Simulation summary

At the r2SCAN level, orthorhombic B2C2LiSc (Cmc21) shows an energy of formation of -0.49 eV per atom.

At the r2SCAN level, tetragonal Cu2Si2Y (I4/mmm) shows a resistivity at 300 K of a square wire 8 nm wide in r2SCAN of 26.2 μΩ cm.

According to r²SCAN, of the electrons alone, at long wavelengths, trigonal Ac3Na3S4Se2 (P-3m1) has a refractive index of 2.156 and a birefringence of 0.203.

According to r²SCAN+rVV10, orthorhombic Ag2CaO5Sr2 (Immm) has an energy of formation of -1.96 eV per atom.

At the r²SCAN+U level, KCoO2 (P63/mmc) shows a density of 4.91 g/cm³ and an energy above competing phases of 73 meV/atom. Experiment gives KCoO2 (tetragonal, P4/nmm) a density of 3.65 g/cm³ (powder, directly measured, not X-ray density).

According to r²SCAN+rVV10, orthorhombic Ba3Br2Ge (Immm) has a volume of 38.5 Å³ per atom.

According to DD-RSH-CAM with spin-orbit coupling, TiSnF6 (R-3) has a theoretical band gap of 5.76 eV.

At the r²SCAN+D4 level, hexagonal CdClHO (P63mc) shows a density of 4.61 g/cm³ and an energy above competing phases of -32 meV/atom.

At the r2SCAN level, Na23Ba6B30 (P4mm) (remark: the magnetic order is undecided) shows a largest atomic moment of 0.15 μB, a magnetisation of 0.01 T and a size of the spin polarisation at Fermi level of 5 %.

At the HSE06 level, tetragonal FNTh (P4/nmm) shows a theoretical least direct gap of 4.03 eV. As measured, FNTh (R-3m) has a band gap of 3.0 eV (approximate experimental value).

According to a calculation of effective masses (r²SCAN on HSE06's structure, without spin-orbit coupling), rocksalt HRb (Fm-3m) has a hole mass in the lightest direction of 1.13 mₑ, a hole mass in the heaviest direction of 1.13 mₑ, a holes' distance to the next band at their edge of 3.00 eV, an electrons' least distance to the next band, among the states near their edge of 3.21 eV and a holes' least distance to the next band, among the states near their edge of 3.00 eV.

According to r²SCAN+rVV10, monoclinic Cl2InRhSe2 (P21/m) has a density of 5.22 g/cm³, an energy above competing phases of 100 meV/atom and a cohesive energy of 3.62 eV/atom.

According to r2SCAN, brannerite-type O6V2Zn has a density of 4.36 g/cm³, an energy above competing phases of 4 meV/atom and a cohesive energy of 5.43 eV/atom. Experimentally, O6V2Zn (C2) has a density of 4350 kg/m³.

According to r²SCAN+D4, averaged at 300 K, NbS2Cl2 (C2/m) has a mean hole mass of 2.56 mₑ.

According to r2SCAN, Co2FeSi (Fm-3m) has a net moment of 1.50 μB per atom. In experiments on it, the saturation moment per atom is 1.5 μB (L2_1 Heusler).

At the r2SCAN level, triclinic KO12VW3 (P1) shows a volume of 15.6 Å³ per atom.

At the r²SCAN+rVV10 level, orthorhombic PtSnZn (Pnma) shows a net moment of 0.00 μB per atom.

At the r²SCAN+rVV10 level, rock-salt HfC (Fm-3m) shows an energy of formation of -1.12 eV per atom. Experiment gives HfC (Fm-3m) a formation enthalpy of -209.7 kJ/mol (fcc).

At the optB86b-vdW level, SnI2 (Cmcm) shows a net moment of 0.00 μB per atom.

At the G₀W₀@r²SCAN level, hexagonal AgCaSb (P63mc) (start: r²SCAN) shows a least direct gap by G0W0 from r2SCAN of 1.00 eV and an excess of the least direct gap over the band gap by G0W0 from r2SCAN of 0.22 eV.

According to r²SCAN+rVV10, monoclinic F5Hg4Sb (C2) has a net moment of 0.00 μB per atom.

At the HSE06 level, monoclinic Ca3O9TiZr2 (P21/c) shows a theoretical least direct gap of 4.77 eV.

At the r²SCAN+rVV10 level, SnClF (Pna21) shows a net moment of 0.00 μB per atom.

At the PBEsol, quasi-harmonic to first order level, AlB2-type B2Nb (P6/mmm) shows a mean linear thermal expansion from 300 to 1000 K by PBEsol of 7.4 10⁻⁶/K, a mean linear thermal expansion at 300 K by PBEsol of 5.7 10⁻⁶/K and a mean Grüneisen parameter at 300 K by PBEsol of 1.68. When it is measured, the linear thermal expansion coefficient is 8 10⁻⁶/K.